DFT results

According to GGA-PBE, monoclinic HfTaC2 (space group #8) has an average volume per atom of 11.8 Å³ per atom. At the GGA-PBE level, monoclinic Co2AlBi (space group #4) shows an average volume per atom of 15.2 Å³ per atom. At the GGA-PBEsol level, tetragonal Zn4ZrP2Sb2 (space group #123) shows an average volume per atom of 21.1 Å³ per atom. In experiments on PbTiO3 (I4/m), the volume is 14.65 Å³/atom (293 K, diffraction). According to GGA-PBEsol, pre-perovskite PbTiO3 (space group I4/m) has an average volume per atom of 14.4 Å³ per atom. According to GGA-PBE, orthorhombic TiNiSi2 (space group #31) has an average volume per atom of 13.1 Å³ per atom. At the SevenNet-l3i5 (machine-learned potential) level, Pb4SnS3Te2 (space group I4mm) (-1.5% biaxial strain in the (001) plane) shows an average volume per atom of 29.6 Å³ per atom. At the LDA level, orthorhombic ZrW2TiSi4 (space group #25) shows an average volume per atom of 15.2 Å³ per atom. When TiFe (Pm-3m) at ambient pressure is measured, the volume is 13.18 Å³/atom (diffraction). According to EAM (force field), CsCl-type TiFe (at 8 GPa) has an average volume per atom of 13.4 Å³ per atom. At the LDA level, orthorhombic Cs2PbCdBr6 (space group #25) (+1.2% uniaxial strain along [010]) shows an average volume per atom of 35.1 Å³ per atom. According to SevenNet-l3i5 (machine-learned potential), ZrTa8AlC6 (space group P-6m2) (+1.6% biaxial strain in the (0001) plane) has an average volume per atom of 13.6 Å³ per atom. According to PET-MAD-S 1.6 (machine-learned potential), WMo2N3 (space group C2/m) has an average volume per atom of 10.0 Å³ per atom. In the lab, Se (P3121) shows a volume of 27.26 Å³/atom (diffraction). At the r²SCAN+rVV10 level, trigonal Se (space group #152) (remark: doubtful: it relaxed to a cell whose proportions differ from the given one's by over 8%) shows an average volume per atom of 26.8 Å³ per atom. According to PET-OMAD-S (machine-learned potential), orthorhombic ZrTaSiGe (space group #25) (at 4 GPa) has an average volume per atom of 16.6 Å³ per atom. At the GGA-PBE level, orthorhombic Sc2Ru3Cu3C2 (space group #47) shows an average volume per atom of 13.2 Å³ per atom. At the GGA-PBEsol level, orthorhombic NbMoTiVSi4 (space group #25) (+2.4% biaxial strain in the (010) plane) shows an average volume per atom of 14.8 Å³ per atom. At the GGA-PBE level, Ga3SbS4 (space group I4/mmm) (-3% biaxial strain in the (001) plane) shows an average volume per atom of 19.6 Å³ per atom. According to rigid-ion Morse (force field), cubic BaSrZrSnO6 (space group #216) (+1.6% biaxial strain in the (001) plane) has an average volume per atom of 14.5 Å³ per atom. At the GGA-PBE level, trigonal GeTa2C2Sn (space group #156) shows an average volume per atom of 17.4 Å³ per atom. According to GGA-PBE, rhombohedral Ti8C5 (space group #166) (at 4 GPa) has an average volume per atom of 12.1 Å³ per atom. At the GGA-PBE level, trigonal Ti2HfCN2 (space group #164) shows an average volume per atom of 10.6 Å³ per atom. According to GGA-PBE, trigonal Ba2HfZrSe6 (space group #164) has an average volume per atom of 29.0 Å³ per atom. According to PBE+U, monoclinic Ni9Zn3O16 (space group #5) has an average volume per atom of 10.2 Å³ per atom. According to GGA-PBE, rhombohedral TaVC2 (space group #166) has an average volume per atom of 10.2 Å³ per atom. Experiment gives Rb3ScCl6 (Fm-3m) a volume of 30.52 Å³/atom (293 K, diffraction). At the GGA-PBEsol level, cubic Rb3ScCl6 (space group #225) shows an average volume per atom of 33.1 Å³ per atom.